brownmillerite Sr₂Co₂O₅ (Ima2) was studied in HSEsol, where its C33 equals 213 GPa, its C44 equals 57.4 GPa and its C66 equals 66.0 GPa. antifluorite Be₂C was studied in HSE06 hybrid DFT, where its C33 equals 613 GPa, its C44 equals 219 GPa and its C66 equals 219 GPa. Within vdW-DF2, AuGa2 (Fm-3m) is found to have a C33 of 38.9 GPa, a C44 of 9.5 GPa and a C66 of 9.5 GPa. Within r2SCANh, L12 FeNi₃ is found to have a C33 of 280 GPa, a C44 of 143 GPa and a C66 of 143 GPa. Experiment gives it a C44 of 124 GPa (298 K). Within optB86b-vdW, B2 MgAg (Pm3̄m) is found to have a C33 of 87.4 GPa, a C44 of 51.0 GPa and a C66 of 51.0 GPa. In experiments on it, the C44 is 47.55 GPa (beta', single crystal, 300 K). Li₂B₄O₇ (I4₁cd) was studied in optB86b-vdW, where its C33 equals 46.4 GPa, its C44 equals 54.3 GPa and its C66 equals 53.5 GPa. In the lab, Li2B4O7 (I41cd) shows a C33 of 55.4 GPa (tetragonal), a C44 of 57.8 GPa (single crystal, 298 K) and a C66 of 46.4 GPa (tetragonal). scheelite HfGeO₄ was studied in HSE06 hybrid DFT, where its C33 equals 340 GPa, its C44 equals 84.3 GPa and its C66 equals 116 GPa. filled skutterudite LaFe₄Sb₁₂ was studied in AM05, where its C33 equals 214 GPa, its C44 equals 48.6 GPa and its C66 equals 48.6 GPa. Within r2SCAN+rVV10, orthorhombic LaGaO₃ (Pnma) is found to have a C33 of 342 GPa, a C44 of 107 GPa and a C66 of 88.4 GPa. Within rVV10, strontianite (SrCO₃) is found to have a C33 of 105 GPa, a C44 of 36.2 GPa and a C66 of 27.0 GPa. B1 LaTe was studied in vdW-DF3-opt2, where its C33 equals 157 GPa, its C44 equals 7.8 GPa and its C66 equals 7.8 GPa. hexagonal La₂O₃ (P3̄m1) was studied in DFT (PBEsol), where its C33 equals 133 GPa, its C44 equals 64.3 GPa and its C66 equals 42.7 GPa. gray As (R-3m) was studied in AM05, where its C33 equals 51.1 GPa, its C44 equals 49.7 GPa and its C66 equals 51.3 GPa. Measurements on it find a C33 of 58.7 GPa (single crystal, ultrasonic pulse echo), a C44 of 22.5 GPa (trigonal, single crystal, 298 K) and a C66 of 50 GPa (single crystal, ultrasonic pulse echo). layered perovskite Sr₂RuO₄ (I4/mmm) was studied in r2SCANh, where its C33 equals 266 GPa, its C44 equals 62.5 GPa and its C66 equals 59.0 GPa. As measured, it has a C33 of 257.2 GPa (tetragonal layered perovskite, single crystal, 4 K, resonant ultrasound spectroscopy), a C44 of 69.5 GPa (tetragonal layered perovskite, single crystal, 4 K, resonant ultrasound spectroscopy) and a C66 of 65.5 GPa (tetragonal layered perovskite, single crystal, 4 K, resonant ultrasound spectroscopy). Nb₂CAs MAX phase was studied in r2SCAN+rVV10, where its C33 equals 379 GPa, its C44 equals 176 GPa and its C66 equals 117 GPa. half-Heusler HfNiSn (F4̄3m) was studied in RPBE, where its C33 equals 224 GPa, its C44 equals 70.2 GPa and its C66 equals 70.2 GPa. spinel Sn₃N₄ was studied in AM05, where its C33 equals 264 GPa, its C44 equals 131 GPa and its C66 equals 131 GPa. Cs₂AgBiCl₆ double perovskite was studied in BLYP, where its C33 equals 24.9 GPa, its C44 equals 6.9 GPa and its C66 equals 6.9 GPa. Experimentally, Cs2AgBiCl6 (Fm-3m) has a C44 of 8.6 GPa (give or take 1, at 293 K, by Brillouin light scattering, on a single crystal). NH4Cl (P-43m) was studied in BLYP, where its C33 equals 39.9 GPa, its C44 equals 6.4 GPa and its C66 equals 6.4 GPa. Within r2SCAN meta-GGA, rock-salt YbS (Fm-3m) is found to have a C33 of 179 GPa, a C44 of 42.0 GPa and a C66 of 42.0 GPa. Within AM05, Ti₂SnC MAX phase is found to have a C33 of 279 GPa, a C44 of 108 GPa and a C66 of 98.4 GPa. Within r2SCANh, the titanium gallium nitride Ti₂GaN (P6₃/mmc) is found to have a C33 of 314 GPa, a C44 of 133 GPa and a C66 of 130 GPa. Within rVV10, the gadolinium iron oxide GdFeO₃ (Pnma) is found to have a C33 of 256 GPa, a C44 of 76.6 GPa and a C66 of 99.0 GPa. CaMgSi₂O₆ diopside was studied in r2SCAN+D3, where its C33 equals 286 GPa, its C44 equals 85.1 GPa and its C66 equals 81.8 GPa.